Within WC, ZrV2N3 [#164] is found to have a density of states within about 0.2 eV of the Fermi level of 0.683 states/eV per atom.
Within PBE, RuPtNiSi6 [#44] is found to have a density of states within about 0.2 eV of the Fermi level of 0.246 states/eV per atom.
Ir2Co3Ni [#12] (uniaxial [001] strain of +2.4%, laterally clamped) was studied in PBEsol, where its density of states within about 0.2 eV of the Fermi level equals 1.339 states/eV per atom, its spin polarisation near the Fermi level equals -19.31 %, its largest spin moment on one atom equals 1.648 μB, its energy relative to the unstrained cell equals 8.531 meV/atom and its uniaxial stress, positive in tension equals 9.460 GPa.
ordered InP0.5Sb0.5 [#123] was studied in SevenNet-0 (machine-learned potential), where its elastic constant C44 equals 18.73 GPa, its Poisson's ratio (Hill average) equals 0.313, its longitudinal speed of sound in a polycrystal equals 3.897 km/s, its transverse speed of sound in a polycrystal equals 2.032 km/s and its elastic Debye temperature equals 231.6 K.
Within PBEsol, GdLaPt4 [#216] is found to have a net magnetic moment of 1.2 μB/atom.
VTe4 [#15] was studied in rev-vdW-DF2, where its density of states within about 0.4 eV of the Fermi level equals 0.524 states/eV per atom.
CaF2-type CoSi2 was studied in r2SCAN, where its density of states within about 0.2 eV of the Fermi level equals 0.320 states/eV per atom and its mean Fermi velocity equals 7.997 10⁵ m/s.
NaLaHfPbO6 [#216] was studied in r2SCAN (remark: doubtful), where its mean electron effective mass equals 8.15 m_e.
Y3TaO7 [#63] (at 8 GPa) was studied in PBEsol, where its longest distance from O to its first shell of neighbours equals 2.309 Å and its change in volume equals -4.167 %.
ordered Mg0.875Zn0.125O [#65] (-0.75% [100] uniaxial strain) was studied in PBE (remark: doubtful), where its hole mass (harmonic mean over directions) equals 1.797 m_e.
ordered CdTe0.25Se0.25S0.5 [#8] was studied in r2SCAN, where its volume equals 29 Å³/atom.
NaIn2 [#139] was studied in PBEsol, where its volume equals 26 Å³/atom.
Within PET-MAD-S 1.6 (machine-learned potential), NbSi7C8 [#156] ((0001) biaxial strain, ε = +3%) is found to have an energy relative to the unstrained cell of 30.17 meV/atom and a mean in-plane stress, positive in tension of 14.08 GPa.
Within SevenNet-0 (machine-learned potential), ordered AlP0.5As0.5 [#156] ((11-20) biaxial strain, ε = -1.5%) is found to have a volume of 22 Å³/atom.
Within PBE+D3(BJ), NbMo3Se8 [Pmm2] (-0.75% biaxial strain in the (001) plane) is found to have an energy relative to the unstrained cell of 1.084 meV/atom and a mean in-plane stress, positive in tension of -1.005 GPa.
MgZnO2 [Pmn21] (-2.4% uniaxial strain along [001], other dimensions held) was studied in HSE06, where its theoretical smallest direct gap equals 3.441 eV. When MgZnO2 (alloy, P63mc) is measured, the band gap is 4.5 eV (film).